Simulation summary

compound	symmetry	system	method	remark	result	measured
tetragonal Fr2CdH4	I4/mmm	-	r2SCAN+SOC	doubtful	m_h* (harmonic average over directions) 1.358 m_0	-
rhombohedral In3Al2P2Sb3	R3m	(0001)-plane biaxial strain: -3%	DFT-HSE06	-	computed minimum direct band gap 0.282 eV	-
rhombohedral Ca2PCl	R-3m	-	DFT-PBEsol	-	m_h* (harmonic average over directions) 0.692 m_0; G_VRH 23.58 GPa; modulus of elasticity (Hill average) 58.84 GPa; C11 80.94 GPa; C12 25.31 GPa	-
monoclinic bismuth disulfide	C2/m	-	rVV10	-	mean atomic volume 25.0 Å3/atom	-
orthorhombic Rb2TaNbO6	Imm2	-	DFT-r2SCAN	-	static relative permittivity 141.5	-
tetragonal Pb2CaSbBr2Cl	P4/mmm	-	MS1	-	mean atomic volume 34.3 Å3/atom	-
tetragonal Hg3Cu	I4/mmm	-	r2SCAN+SOC	doubtful	Fermi-surface average of v_F 10.17 10⁵ m/s	-
cubic Ta3PtN	Pm-3m	-	DFT-r2SCAN	-	theoretical density 16.90 g cm⁻³; mean nearest-neighbour (NN) spacing 2.272 angstrom; lattice parameter a 4.196 angstrom; mean distance between the tantalum site and the 2 closest atoms 2.098 angstrom	-
alpha-magnesium sesquicarbide	-	(001)-plane biaxial strain: -1.2%	vdW-DF	-	mean atomic volume 13.1 Å3/atom	-
HfZr2	P6/mmm	-1.5% biaxial strain in the (0001) plane	DFT-PBEsol	without LO-TO splitting	ω_max(Γ) 175 cm⁻¹	-
LaRhSiN	P4/nmm	-	DFT-HSE06	-	near-Fermi-level density of states (DOS, window half-width ≈ 0.2 eV) 0.257 states/eV per atom; G_VRH 84.19 GPa; modulus of elasticity (Hill average) 215.3 GPa; C11 236.9 GPa; C12 106.7 GPa; C13 114.4 GPa	-
cubic BaSr3O4	Pm-3m	(001)-plane biaxial strain: -1%	optB88-vdW	-	wavenumber of the lowest-lying optical phonon at the Brillouin zone centre (negative if imaginary) 73.92 cm⁻¹	-
tetragonal IrCuMg4	P4/mmm	fixed IrCuIn4 cell	DFT-PBEsol	-	ρ_ab (phonon-limited, 300 K) 6.938 μΩ·cm; c-axis resistivity due to electron-phonon scattering at 300 K 7.183 μΩ·cm; λ_e-ph 0.197; electronic mean free path at T = 300 K 21.99 nm	-
tetragonal MgScCu2	P4/mmm	-	vdW-DF3-opt2	-	ΔH_f -0.21 eV atom⁻¹	-
trigonal AlHfNbO6	P-31c	-	SevenNet-0 (machine-learned potential)	-	G_VRH 82.57 GPa; modulus of elasticity (Hill average) 215.2 GPa; C11 349.9 GPa; C12 155.4 GPa; C13 119.1 GPa; C33 216.2 GPa	-
monoclinic tritin tetroxide	P21/c	-	rVV10	without LO-TO splitting	ω_max(Γ) 654 cm⁻¹	Sn3O4 (monoclinic, P21/c): highest zone-centre phonon 700 cm⁻¹ (film, 295 K, Raman)